{"compound": "monoclinic K5H3F2 (010) surface", "space_group": "#12", "system": "d_slab = 7.7 Å", "method": "PBEsol+D3", "VBM depth below vacuum [eV]": 3.1}
{"compound": "monoclinic Hf2VS2Se4", "space_group": "#8", "method": "vdW-DF2", "electronic DOS in a window of about ±0.2 eV centered on the Fermi energy [states/eV per atom]": 0.480, "spin polarization near EF [%]": 79.05, "max. atomic spin moment ms [μ_B]": 1.184}
{"compound": "Cu6Zn", "space_group": "R-3", "method": "r2SCAN+D3(BJ)", "electronic DOS in a window of about ±0.2 eV centered on the Fermi energy [states/eV per atom]": 0.259}
{"compound": "YAsSe", "space_group": "Pnma", "system": "(010) surface, 7.7 Å film", "method": "WC", "remark": "doubtful: it includes the strain energy of another functional's geometry", "surface energy γ [J/m2]": 1.0}
{"compound": "RbCrVCl6", "space_group": "P312", "method": "DFT-PBEsol", "remark": "without LO-TO splitting", "ω_max(Γ) [cm-1]": 305}
{"compound": "cubic PdSn2", "space_group": "#225", "system": "neutral Pd vacancy, 24-atom cell, Sn-rich growth conditions", "method": "PET-OMat-S (machine-learned potential)", "formation energy E_f [eV]": 0.3}
{"compound": "Ta5W4Cu", "space_group": "P4/mmm", "system": "(110) surface, 9.1 Å film", "method": "r2SCAN+SOC", "electronic DOS in a window of about ±0.2 eV centered on the Fermi energy [states/eV per atom]": 0.827}
{"compound": "hexagonal Hf6RuGa2", "space_group": "#189", "system": "Ge on the Ga site, 1/6 substitution", "method": "DFT (r2SCAN)", "ΔE_sub [eV]": -0.6}
{"compound": "tetragonal GaAl3N4", "space_group": "#121", "system": "neutral Al vacancy (site 1 of 2), 40 atoms per supercell", "method": "DFT (LDA)", "total spin moment per cell [μ_B]": 3, "max. atomic spin moment ms [μ_B]": 0.535}
{"compound": "rhombohedral CoPtNi5", "space_group": "#160", "method": "OFR2", "electronic DOS in a window of about ±0.2 eV centered on the Fermi energy [states/eV per atom]": 1.340, "spin polarization near EF [%]": -75.47, "max. atomic spin moment ms [μ_B]": 1.779}
{"compound": "monoclinic KV2Br3Cl3", "space_group": "#8", "method": "MS-PBEl", "electronic DOS in a window of about ±0.4 eV centered on the Fermi energy [states/eV per atom]": 0.340, "spin polarization near EF [%]": 100, "max. atomic spin moment ms [μ_B]": 2.324}
{"compound": "orthorhombic HgZn2Te3", "space_group": "#44", "method": "HISS+SOC", "theoretical Eg (direct) [eV]": 1.320}
{"compound": "tetragonal Ti2FeRh5B2", "space_group": "#127", "system": "neutral Ti vacancy, vs. pure elements, 40 atoms/cell", "method": "hybrid DFT (HSE06)", "remark": "doubtful: it includes the strain energy of another functional's geometry", "formation energy E_f [eV]": 2.8}
{"compound": "TaTiMoPt", "space_group": "I4/mmm", "method": "DFT (r2SCAN)", "cell volume per atom [Å³ per atom]": 16}
{"compound": "monoclinic Ag2CdSnSe4", "space_group": "#6", "system": "In on the Cd site, 1/4 substitution", "method": "DFT (r2SCAN)", "ΔE_sub [eV]": -0.4}
{"compound": "Zr3Pd2Al", "space_group": "P4/mmm", "system": "(101) surface, 11.7 Å film", "method": "DFT (r2SCAN)", "work function Φ [eV]": 3.8}
{"compound": "trigonal Pb2Bi2Se5", "space_group": "#164", "system": "Cu on the Pb site, 1/8 substitution", "method": "hybrid DFT (HSE06)", "theoretical energy separation between the highest filled and lowest empty states [eV]": 0.000}
{"compound": "cubic Cs2LuAgCl6", "space_group": "#225", "system": "neutral Cs-on-Ag antisite defect, vs. pure elements, 40 atoms/cell", "method": "PBEsol+D3(BJ)", "remark": "doubtful: it includes the strain energy of another functional's geometry", "formation energy E_f [eV]": -2.7}
{"compound": "AsOF", "space_group": "Pna21", "system": "Si substituting for As, 1 in 8", "method": "DD-r2SCANH", "theoretical largest eigenvalue gap in the neighborhood of the Fermi level [eV]": 5.361, "theoretical energy separation between the highest filled and lowest empty states [eV]": 5.361, "total spin moment per cell [μ_B]": 1, "max. atomic spin moment ms [μ_B]": 0.315}
{"compound": "monoclinic Ni3CuSn3", "space_group": "#8", "method": "hybrid DFT (HSE06)", "remark": "doubtful: it includes the strain energy of another functional's geometry", "E_f [eV per atom]": -0.1}
{"compound": "triclinic Pb3CdSn2S6", "space_group": "#2", "system": "neutral S vacancy (next to 4 Pb and 2 Sn), 36 atoms per supercell", "method": "hybrid DFT (HSE06)", "theoretical largest eigenvalue gap in the neighborhood of the Fermi level [eV]": 0.459, "theoretical energy separation between the highest filled and lowest empty states [eV]": 0.459}
{"compound": "hexagonal TiCu2 (10-10) surface", "space_group": "#194", "system": "d_slab = 4.2 Å", "method": "DFT (r2SCAN)", "surface energy γ [J/m2]": 1.9}
{"compound": "trigonal Sn3SeTe2", "space_group": "#164", "method": "rMS-RPBEl", "theoretical energy separation between the highest filled and lowest empty states [eV]": 0.000}
{"compound": "tetragonal Cs2TeCl4Br2 (100) surface", "space_group": "#139", "system": "d_slab = 11.3 Å", "method": "HISS", "electron affinity [eV]": 3.5}
{"compound": "Pt3In", "space_group": "C2/m", "method": "r2SCAN+rVV10+SOC", "electronic DOS in a window of about ±0.4 eV centered on the Fermi energy [states/eV per atom]": 0.579}
{"compound": "W2Mo13", "space_group": "P-1", "system": "(110) surface, 8.4 Å film", "method": "DFT-PBEsol", "remark": "doubtful: a label or description may not fit the structure that was computed", "work function Φ [eV]": 3.8}
{"compound": "GdY2Zn6Al6", "space_group": "Fmmm", "method": "DFT-PBEsol", "cell volume per atom [Å³ per atom]": 18}
{"compound": "orthorhombic YBO2Se (100) surface", "space_group": "#36", "system": "d_slab = 11.2 Å", "method": "hybrid DFT (HSE06)", "theoretical energy gap [eV]": 3.7, "expt.": "bulk YBO2Se (Cmc21): band gap 3.45 eV (optical)"}
{"compound": "tetragonal Sc2Pd2Ag (100) surface", "space_group": "#127", "system": "d_slab = 3.7 Å", "method": "SOGGA", "work function Φ [eV]": 3.8}
{"compound": "tetragonal Ba4Ca5", "space_group": "#139", "method": "DFT (r2SCAN)", "cell parameter a [Å]": 12.40, "unit-cell parameter c [Å]": 6.208}
{"compound": "Cs2SrMnBr6", "space_group": "P-3m1", "system": "neutral Cs vacancy, 30-atom cell", "method": "DFT (r2SCAN)", "mean radial shift ⟨Δr⟩ of the defect's first neighbours (negative if inward) [Å]": 0.074, "maximum host-atom displacement Δr_max [Å]": 0.234}
{"compound": "orthorhombic Cd4Hg2S3Se3", "space_group": "#25", "system": "As on the Se site (site 1 of 3), 1/6 substitution", "method": "hybrid DFT (HSE06)", "theoretical largest eigenvalue gap in the neighborhood of the Fermi level [eV]": 0.691, "theoretical energy separation between the highest filled and lowest empty states [eV]": 0.000}